{"formula": "Ba2CuO4", "sg": "I4/mmm", "xc": "DFT (PBEsol)", "phonon-limited basal-plane resistivity at 300 K [μΩ-cm]": 61.31, "e-ph coupling constant": 0.387, "electron mean free path at 300 K [nm]": 3.032}
{"formula": "LaScSe2", "sg": "R-3m", "xc": "r2SCAN meta-GGA", "phonon-limited basal-plane resistivity at 300 K [μΩ-cm]": 32.97, "phonon-limited resistivity along the c axis at 300 K [μΩ-cm]": 29.11, "e-ph coupling constant": 0.507, "electron mean free path at 300 K [nm]": 4.510}
{"formula": "TiVN", "sg": "P4/nmm", "xc": "r2SCAN meta-GGA", "phonon-limited basal-plane resistivity at 300 K [μΩ-cm]": 14.32, "phonon-limited resistivity along the c axis at 300 K [μΩ-cm]": 22.13, "e-ph coupling constant": 0.339, "electron mean free path at 300 K [nm]": 7.962}
{"formula": "Sc4Al3", "sg": "P6/mmm", "xc": "r2SCAN meta-GGA", "phonon-limited basal-plane resistivity at 300 K [μΩ-cm]": 42.90, "phonon-limited resistivity along the c axis at 300 K [μΩ-cm]": 57.67, "e-ph coupling constant": 0.792, "electron mean free path at 300 K [nm]": 2.575}
{"formula": "BaSr2CaZn", "sg": "P4/mmm", "xc": "r2SCAN meta-GGA", "phonon-limited basal-plane resistivity at 300 K [μΩ-cm]": 86.67, "phonon-limited resistivity along the c axis at 300 K [μΩ-cm]": 77.81, "e-ph coupling constant": 0.407, "electron mean free path at 300 K [nm]": 3.660}
{"formula": "Pt2Si", "sg": "I4/mmm", "xc": "r2SCAN meta-GGA", "phonon-limited basal-plane resistivity at 300 K [μΩ-cm]": 4.696, "phonon-limited resistivity along the c axis at 300 K [μΩ-cm]": 3.424, "e-ph coupling constant": 0.265, "electron mean free path at 300 K [nm]": 35.84, "experiment": "Pt2Si (I4/mmm): resistivity 35.2 μΩ cm (film, 295 K, four-point probe)"}
{"formula": "SrMgZn2", "sg": "R3m", "xc": "r2SCAN meta-GGA", "phonon-limited basal-plane resistivity at 300 K [μΩ-cm]": 14.98, "phonon-limited resistivity along the c axis at 300 K [μΩ-cm]": 36.66, "e-ph coupling constant": 0.457, "electron mean free path at 300 K [nm]": 8.159}
{"formula": "In3Se", "sg": "R-3m", "xc": "r2SCAN meta-GGA", "phonon-limited basal-plane resistivity at 300 K [μΩ-cm]": 28.75, "phonon-limited resistivity along the c axis at 300 K [μΩ-cm]": 30.96, "e-ph coupling constant": 0.819, "electron mean free path at 300 K [nm]": 5.714}
{"formula": "LaPd2Al", "sg": "P63/mmc", "xc": "r2SCAN meta-GGA", "phonon-limited basal-plane resistivity at 300 K [μΩ-cm]": 16.38, "phonon-limited resistivity along the c axis at 300 K [μΩ-cm]": 34.95, "e-ph coupling constant": 0.398, "electron mean free path at 300 K [nm]": 7.039}
{"formula": "SrNiCuGa", "sg": "R3m", "xc": "r2SCAN meta-GGA", "phonon-limited basal-plane resistivity at 300 K [μΩ-cm]": 8.315, "phonon-limited resistivity along the c axis at 300 K [μΩ-cm]": 49.53, "e-ph coupling constant": 0.327, "electron mean free path at 300 K [nm]": 10.40}
{"formula": "SrRhAl6", "sg": "P4/mmm", "xc": "r2SCAN meta-GGA", "phonon-limited basal-plane resistivity at 300 K [μΩ-cm]": 11.65, "phonon-limited resistivity along the c axis at 300 K [μΩ-cm]": 24.59, "e-ph coupling constant": 0.335, "electron mean free path at 300 K [nm]": 11.19}
{"formula": "Hf2GaN", "sg": "P63/mmc", "xc": "r2SCAN meta-GGA", "phonon-limited basal-plane resistivity at 300 K [μΩ-cm]": 21.04, "phonon-limited resistivity along the c axis at 300 K [μΩ-cm]": 26.14, "e-ph coupling constant": 0.399, "electron mean free path at 300 K [nm]": 7.623}
{"formula": "V2MoAl", "sg": "P42/mmc", "xc": "DFT (PBEsol)", "remark": "doubtful", "phonon-limited basal-plane resistivity at 300 K [μΩ-cm]": 123.7, "phonon-limited resistivity along the c axis at 300 K [μΩ-cm]": 168.2, "e-ph coupling constant": 1.586, "electron mean free path at 300 K [nm]": 0.765}
{"formula": "LuRuIn5", "sg": "P4/mmm", "xc": "r2SCAN meta-GGA", "phonon-limited basal-plane resistivity at 300 K [μΩ-cm]": 20.14, "phonon-limited resistivity along the c axis at 300 K [μΩ-cm]": 23.32, "e-ph coupling constant": 0.336, "electron mean free path at 300 K [nm]": 8.592}
{"formula": "Hf3ZrCN3", "sg": "I4mm", "xc": "r2SCAN meta-GGA", "phonon-limited basal-plane resistivity at 300 K [μΩ-cm]": 11.64, "phonon-limited resistivity along the c axis at 300 K [μΩ-cm]": 24.72, "e-ph coupling constant": 0.536, "electron mean free path at 300 K [nm]": 7.673}
{"formula": "SrPd2Ge2", "sg": "I4/mmm", "xc": "DFT (PBEsol)", "phonon-limited basal-plane resistivity at 300 K [μΩ-cm]": 34.95, "phonon-limited resistivity along the c axis at 300 K [μΩ-cm]": 23.86, "e-ph coupling constant": 0.729, "electron mean free path at 300 K [nm]": 4.145}